DFT results

DFT-r2SCAN predicts that the Ca-Pt compound CaPt<sub>3</sub> [R-3m] has a unscreened plasma energy of free electrons of 3.71 eV, a least unscreened plasma energy over polarisations of 2.40 eV, a plasmonic quality −ε1/ε2 at 633 nm of 0.45, a sunlight absorbed by an opaque piece of 34 %, a daylight through a 10 nm film of 22 % and a width of hyperbolic range of 0.00 eV. r2SCAN+rVV10 predicts that 4H-NbSe<sub>2</sub> [P-6m2] has a unscreened plasma energy of free electrons of 1.42 eV, a least unscreened plasma energy over polarisations of 0.92 eV, a lowest plasmon of 20.80 eV, a sunlight absorbed by an opaque piece of 66 %, a daylight through a 10 nm film of 46 % and a width of hyperbolic range of 0.00 eV. When NbSe2 (P63/mmc) is measured, the plasma energy is 1.21 eV (along c, conductivity sum rule to 8). DFT-r2SCAN gives lanthanum gallium silicide (La<sub>4</sub>Ga<sub>2</sub>Si<sub>5</sub>) [P2/m] a unscreened plasma energy of free electrons of 2.73 eV, a least unscreened plasma energy over polarisations of 2.45 eV, a lowest plasmon of 13.50 eV, a plasmonic quality −ε1/ε2 at 633 nm of 0.05, a sunlight absorbed by an opaque piece of 46 % and a daylight through a 10 nm film of 26 %. DFT-r2SCAN predicts that Sc3Rh4Bi [R-3m] has a unscreened plasma energy of free electrons of 2.98 eV, a least unscreened plasma energy over polarisations of 2.86 eV, a lowest plasmon of 12.41 eV, a sunlight absorbed by an opaque piece of 47 %, a daylight through a 10 nm film of 26 % and a width of hyperbolic range of 0.00 eV. DFT-r2SCAN gives the Au-In compound Au<sub>8</sub>In<sub>3</sub> [C2/m] a unscreened plasma energy of free electrons of 7.26 eV, a least unscreened plasma energy over polarisations of 6.88 eV, a plasmonic quality −ε1/ε2 at 633 nm of 1.3, a sunlight absorbed by an opaque piece of 21 %, a daylight through a 10 nm film of 27 % and a width of hyperbolic range of 0.00 eV. DFT-r2SCAN predicts that yttrium palladium antimonide (Y<sub>2</sub>Pd<sub>9</sub>Sb) [P4/mmm] has a unscreened plasma energy of free electrons of 2.84 eV, a least unscreened plasma energy over polarisations of 2.26 eV, a sunlight absorbed by an opaque piece of 45 %, a daylight through a 10 nm film of 20 %, a width of hyperbolic range of 0.00 eV and a mean interband ε2 from 800 to 2500 nm of 36. DFT-r2SCAN gives alpha-ThC<sub>2</sub> a unscreened plasma energy of free electrons of 5.83 eV, a least unscreened plasma energy over polarisations of 3.74 eV, a lowest plasmon of 15.61 eV, a plasmonic quality −ε1/ε2 at 633 nm of 0.48, a sunlight absorbed by an opaque piece of 32 % and a daylight through a 10 nm film of 44 %. DFT-r2SCAN gives barium gold tin germanide (BaAuSn<sub>2</sub>Ge) [I4mm] a unscreened plasma energy of free electrons of 4.57 eV, a least unscreened plasma energy over polarisations of 2.12 eV, a lowest plasmon of 11.45 eV, a sunlight absorbed by an opaque piece of 40 %, a daylight through a 10 nm film of 18 % and a width of hyperbolic range of 0.00 eV. DFT-r2SCAN predicts that the Hf-Pd-Pt compound HfPd<sub>6</sub>Pt<sub>5</sub> [Immm] has a unscreened plasma energy of free electrons of 3.76 eV, a least unscreened plasma energy over polarisations of 3.33 eV, a plasmonic quality −ε1/ε2 at 633 nm of 0.54, a sunlight absorbed by an opaque piece of 30 %, a daylight through a 10 nm film of 20 % and a width of hyperbolic range of 0.00 eV. DFT-r2SCAN gives CaMgZnIn [F-43m] a unscreened plasma energy of free electrons of 6.06 eV, a lowest plasmon of 11.81 eV, a plasmonic quality −ε1/ε2 at 633 nm of 1.3, a sunlight absorbed by an opaque piece of 27 %, a daylight through a 10 nm film of 29 % and a mean interband ε2 from 800 to 2500 nm of 40. DFT-r2SCAN gives Sc2PtGa [P21/m] a unscreened plasma energy of free electrons of 3.19 eV, a least unscreened plasma energy over polarisations of 2.18 eV, a lowest plasmon of 13.19 eV, a plasmonic quality −ε1/ε2 at 633 nm of 0.25, a sunlight absorbed by an opaque piece of 45 % and a daylight through a 10 nm film of 32 %. DFT-r2SCAN gives Tm2NiSn6 [Cmmm] a unscreened plasma energy of free electrons of 4.65 eV, a least unscreened plasma energy over polarisations of 2.80 eV, a lowest plasmon of 14.31 eV, a plasmonic quality −ε1/ε2 at 633 nm of 0.21, a sunlight absorbed by an opaque piece of 37 % and a daylight through a 10 nm film of 20 %. DFT-r2SCAN gives the Sc-Zr-Zn compound ScZr<sub>3</sub>Zn<sub>4</sub> [P4/mmm] a unscreened plasma energy of free electrons of 2.61 eV, a least unscreened plasma energy over polarisations of 2.29 eV, a lowest plasmon of 14.80 eV, a sunlight absorbed by an opaque piece of 46 %, a daylight through a 10 nm film of 19 % and a width of hyperbolic range of 0.00 eV. DFT-r2SCAN predicts that TaNiPt4 [Cmmm] has a unscreened plasma energy of free electrons of 4.73 eV, a least unscreened plasma energy over polarisations of 3.31 eV, a lowest plasmon of 13.59 eV, a plasmonic quality −ε1/ε2 at 633 nm of 0.16, a sunlight absorbed by an opaque piece of 37 % and a daylight through a 10 nm film of 15 %. DFT-r2SCAN gives lanthanum scandium hafnium arsenide (La<sub>2</sub>ScHfAs<sub>4</sub>) [P2/m] a unscreened plasma energy of free electrons of 3.66 eV, a least unscreened plasma energy over polarisations of 3.57 eV, a lowest plasmon of 0.92 eV, a width of clear window above plasmon of 0.10 eV, a sunlight absorbed by an opaque piece of 61 % and a daylight through a 10 nm film of 34 %. DFT-r2SCAN gives BaAuInSn2 [I4mm] a unscreened plasma energy of free electrons of 5.23 eV, a least unscreened plasma energy over polarisations of 3.63 eV, a lowest plasmon of 10.87 eV, a plasmonic quality −ε1/ε2 at 633 nm of 0.10, a sunlight absorbed by an opaque piece of 38 % and a daylight through a 10 nm film of 25 %.